Computed values

C6H8Cl2N2Ni (P2/c) by PBEsol+DMFT -> largest lasting moment of a d shell in the paramagnet 1.526 μB, largest instantaneous moment of a d shell 1.624 μB
HfCaNa2Te4 (P2/m) by r²SCAN+D3(BJ)-ATM -> volume 29.9 Å³ per atom
Mg2ScPd9 (R-3m), at 8 GPa by GGA-PBEsol -> density of states within about 0.4 eV of the Fermi level 0.624 states/eV per atom
Al5Cu6Ta (Cmmm), +2.4% biaxial strain in the (001) plane by r²SCAN -> density of states within about 0.4 eV of the Fermi level 0.378 states/eV per atom, energy relative to the unstrained cell 3.055 meV/atom, mean in-plane stress, positive in tension 1.213 GPa
C10H9N3 (P-1), at 1.5 GPa by HSE06+D3 -> longest distance from N to its first shell of neighbours 1.449 Å, change in volume -9.706 %
ZnRhMg5 (P4/mmm) by r²SCAN+SOC -> volume 19.5 Å³ per atom
NiMn2PdPt2Ru2 (C2/m) by r²SCAN (remark: doubtful) -> bulk modulus 203 GPa
W3Se2Te4 (P3m1), +1.6% uniaxial strain along [1-100] by SCAN (remark: doubtful: the gap is so narrow that the bands may be inverted) -> electron effective mass 0.40 electron masses
TcAgF6 (R-3) by RPA@r²SCAN -> formation energy -1.75 eV per atom
NiRu7 (Fm-3m) by SevenNet-0 (machine-learned potential) -> shear modulus (Hill average) 20.38 GPa, Young's modulus (Hill average) 59.69 GPa, elastic constant C11 295.4 GPa, elastic constant C12 268.0 GPa, elastic constant C44 26.63 GPa, Poisson's ratio (Hill average) 0.464
GaRhZr (P-6m2) by GGA-PBEsol -> longitudinal speed of sound in a polycrystal 5.058 km/s, transverse speed of sound in a polycrystal 2.357 km/s, elastic Debye temperature 310.8 K
CoPtFeMn (Imm2), -1.2% uniaxial strain along [100] by GGA-PBEsol -> longest distance from Co to its first shell of neighbours 2.621 Å, mean transverse strain 0.416 %
YBr3 (yttrium bromide) (R-3) by HSE12 -> electron effective mass 1.66 electron masses
ZnRhCl6 (R-3) by AM05 -> density of states within about 0.2 eV of the Fermi level 0.678 states/eV per atom
Cu2Ca3O5 (Immm) by DFT-LDA -> density of states within about 0.2 eV of the Fermi level 0.231 states/eV per atom
rock-salt GaTe (Fm-3m) by OFR2 -> volume 24.3 Å³ per atom; vs experimental value: GaTe (C2/m): volume 29.94 Å³/atom (diffraction)